DFT results

Task: estimate the DFT-PBEsol result for V2SeS in C2/m (-1.5% uniaxial strain along [010]).
Answer: computed band-gap energy 0.00 eV

Task: estimate the EAM (force field) result for TaW2 in Fmmm (+0.75% biaxial strain in the (001) plane).
Answer: strain energy per atom 2.626 meV per atom and mean in-plane stress σ∥ (positive = tensile) 3.360 GPa

Q: What does DFT-PBE give for an atomically thin sheet of V₂O₅ (+1.2% uniaxial strain along the shortest lattice vector)?
A: The strain energy per atom is 0.741 meV per atom and the σ2D (uniaxial, tensile positive) is 0.717 N/m.

Measurements on unstrained BaTiO3 (P4mm) find a highest zone-centre phonon of 519 cm⁻¹ (polycrystal, Raman).
Task: estimate the PET-MAD-S 1.6 (machine-learned potential) result for cubic BaTiO3 in Pm-3m (+0.5% uniaxial strain along [110]) (remark: without LO-TO splitting).
Answer: highest optical phonon frequency at Γ 459 cm-1

Task: estimate the GW (G0W0@PBE) result for nordenskiöldine (CaB₂SnO₆) (12 GPa).
Answer: computed min. direct gap 7.310 eV

Q: What does DFT-PBE give for CrNb₂B₂ in P4/mbm?
A: The computed band-gap energy is 0.00 eV.

Q: What does DFT-PBEsol give for Mg₈S₇Se in P3m1 (-0.5% [0001] uniaxial strain)?
A: The electron effective mass is 0.25 m_e.

Q: What does GW (G0W0@PBE) give for InScN₂ in R3̄m?
A: The computed band-gap energy is 2.65 eV.

Q: What does rev-vdW-DF2 give for CdSiAsCl in P3m1 (at 4 GPa)?
A: The relative volume change is -8.536 %.

Task: estimate the r2SCAN+rVV10 result for Zr₈C₃N₅ in C2/m (C2/m ordering, 46% unlike pairs).
Answer: mean density of states in a window of roughly ±0.4 eV centred on EF 0.260 states/eV per atom and configurational energy (Cm ordering taken as zero) -6.317 meV per atom

Task: estimate the PET-OMat-S (machine-learned potential) result for Ni3Cu3Sn2 in Amm2 (-3% biaxial strain in the (001) plane).
Answer: volume per atom 13.3 A^3/atom

Q: What does DFT (LDA) give for CrMoW₂N₄ in P3̄m1 (+0.75% [112̄0] uniaxial strain) (remark: doubtful)?
A: The mean density of states in a window of roughly ±0.2 eV centred on EF is 0.447 states/eV per atom, the strain energy per atom is 0.952 meV per atom and the applied uniaxial stress (σ > 0 for tension) is 4.394 GPa.

Task: estimate the DFT-PBEsol result for CdZn2O3 in Cm.
Answer: computed min. direct gap 0.158 eV

Task: estimate the DFT-PBEsol result for HgZn₃STe₃ in Pmm2.
Answer: unit-cell edge length a 4.266 angstrom, b-axis length 8.462 angstrom, unit-cell parameter c 6.005 angstrom, crystal density 6.218 g/cm^3 and mean NN distance 2.500 angstrom

Q: What does DFT-PBEsol give for MoW₃O₁₂ in P4/mmm (remark: doubtful: the gap is so narrow that the bands may be inverted)?
A: The mh* (harmonic average over directions) is 1.733 m_e.

Task: estimate the DFT-PBEsol result for ZnMgO₂ in P3m1 (8 GPa).
Answer: unit-cell edge length a 3.223 angstrom, unit-cell parameter c 4.992 angstrom, crystal density 4.500 g/cm^3, mean NN distance 1.938 angstrom, minimum distance from Zn to its nearest neighbors 1.947 angstrom and largest Zn–ligand distance in the first coordination shell 1.955 angstrom

Task: estimate the DFT-PBE result for PdLi₂H₄ in I4/mmm.
Answer: electron effective mass 0.35 m_e

Q: What does PET-OMat-S (machine-learned potential) give for CuMgO₂ in R3̄m (remark: without LO-TO splitting)?
A: The highest optical phonon frequency at Γ is 480 cm-1.

Q: What does MACE-MPA-0 (machine-learned potential) give for ZrMgO₃ in I4/mcm?
A: The volume per atom is 13.0 A^3/atom.

Task: estimate the DFT-PBE result for SnZrMg₂O₆ in P4/mmm.
Answer: compression modulus 156 GPa

Measurements on unstrained TiGdGe (I4/mmm) find a volume of 21.43 Å³/atom (diffraction).
Task: estimate the PET-OMat-S (machine-learned potential) result for CeScSi-type TiGdGe (biaxial ε∥ = -1%, (001) plane).
Answer: volume per atom 21.3 A^3/atom

Task: estimate the WC result for CaSrO₂ in P6̄m2 (+2% [11̄00] uniaxial strain).
Answer: mh* (harmonic average over directions) 0.800 m_e

Q: What does DFT-PBEsol give for GaInY₆C₂ in Fm3̄m?
A: The heat of formation is -0.55 eV/atom.

Task: estimate the PET-OMAD-S (machine-learned potential) result for In2GaN3 in P-3m1 (+1.5% biaxial strain in the (10-10) plane).
Answer: strain energy per atom 4.941 meV per atom and mean in-plane stress σ∥ (positive = tensile) 4.526 GPa